According to PET-OMAD-S (machine-learned potential), monoclinic Nb4C4N (Cm, monoclinic) has a cell volume per atom of 11.7 Å^3/atom.
According to revPBE, cubic AlN (F-43m, cubic) has a cell volume per atom of 10.7 Å^3/atom. Experimentally, AlN (P63mc) has a volume of 10.43 Å³/atom (diffraction).